Simulation summary

- CdTl4P4Se (R3m), +3.6% uniaxial strain along [1-100]: HSE calculated energy gap 0.00 eV
- La4Y2Ge3Se3 (C2/m): r2SCAN+D3(BJ)+SOC calculated energy gap 0.00 eV
- hafnium zinc silicide Hf2Zn3Si (Fmmm, orthorhombic): HISS calculated energy gap 0.00 eV
- zirconium tin platinum selenide ZrSn2PtSe8 (P2/m, monoclinic): HSE06+D3 calculated energy gap 0.93 eV
- ZrMoN2 (P4/mmm): LDA+SOC calculated energy gap 0.00 eV
- CaAs (P63/mmc), started as NiAs type: HSE calculated energy gap 0.00 eV
- intermetallic Hf5Mn4Co (P4/mmm, tetragonal), at the lattice parameters of Hf5Ru4Co: PBEsol+DMFT calculated energy gap 0.00 eV
- intermetallic Mo2Ru (P-3m1, trigonal): r2SCAN+rVV10 calculated energy gap 0.00 eV
- magnesium tin sulfide MgSn3S4 (R-3m, rhombohedral), at the lattice parameters of MgPb3S4: HSE calculated energy gap 0.24 eV
- Li2CdGeSe2Te2 (Fmm2, orthorhombic): HSE calculated energy gap 1.43 eV
- intermetallic IrAgCuAl5 (P3m1, trigonal): HSE calculated energy gap 0.00 eV
- tantalum phosphide TaP (I41md, tetragonal), biaxial ε∥ = +1.5%, (100) plane: r²SCAN calculated energy gap 0.00 eV; vs measured: unstrained TaP (I41md): band gap = 0 eV (metallic, no gap)